DFT results

r²SCAN gives monoclinic AgInAl<sub>4</sub>Te<sub>8</sub> (C2) a net magnetization of 0.0 Bohr magnetons per atom. perturbation theory (r2SCAN) predicts that cubic CoSbS (P2<sub>1</sub>3) has an ε<sub>∞</sub> (AMSET input) of 20.7. r²SCAN predicts that monoclinic IrWO<sub>6</sub> (P2<sub>1</sub>/c) has an optical transmission window width above the lowest-energy plasmon of 0.00 eV, a photon-energy span of the hyperbolic band of 0.10 eV, a CIELAB chroma C*<sub>ab</sub> of 8, a L* value of 60, a red–green coordinate a* of -8 and a CIE b* of 3. the Boltzmann equation for a metal (r2SCAN, scaled by Ziman's formula, with PBEsol's spin-orbit correction) predicts that monoclinic Rh<sub>3</sub>Sn<sub>4</sub> (C2/m) has a r2SCAN Ziman electron-phonon resistivity at 77 K, SOC-corrected where applicable of 5.36 μΩ cm. r²SCAN gives CuAlSiO4 (R3c) a piezoelectric d coefficient for hydrostatic loading of 0.8 pC/N, a lowest eigenvalue of the piezoelectric strain tensor d<sub>3jk</sub> (field along polar axis 3) of -2.05 pC/N, a largest shear piezoelectric strain constant of 7.8 pC/N and a maximum thickness-shear electromechanical coupling coefficient k² of 5.3 %. r²SCAN gives ZnIn2SnN4 (I-42m) a shear modulus G of 61 GPa and an E of 159 GPa. r2SCAN+rVV10 gives the orthorhombic BaDyCuTe<sub>3</sub> (130) surface (Cmcm) (remark: 4f levels left out) an ionisation energy of 4.2 eV. r²SCAN gives C15 MgZn<sub>2</sub> (Fd-3m) a bulk modulus of 74 GPa. Experiment gives MgZn2 (P63/mmc) a bulk modulus of 60.2 GPa (single crystal, Hill average of measured single-crystal elastic constants). anisotropic Eliashberg theory in PBEsol, with spin-orbit coupling predicts that Ba3Pd6In5 (Immm) has an anisotropic Eliashberg T<sub>c</sub> with SOC of 0.5 K. r2SCANh gives orthorhombic LaTa<sub>3</sub>O<sub>9</sub> (Pnma) (remark: without LO-TO splitting) a highest Γ-point phonon frequency of 920 1/cm. r²SCAN gives tetragonal Ca<sub>2</sub>AuIn (P4/mmm) a mean atomic volume of 26 Å³/atom. r²SCAN gives the monoclinic Sc<sub>2</sub>Hf<sub>3</sub>Ge<sub>4</sub> (30-2) surface (P2<sub>1</sub>/c) a work function Φ of 3.9 eV.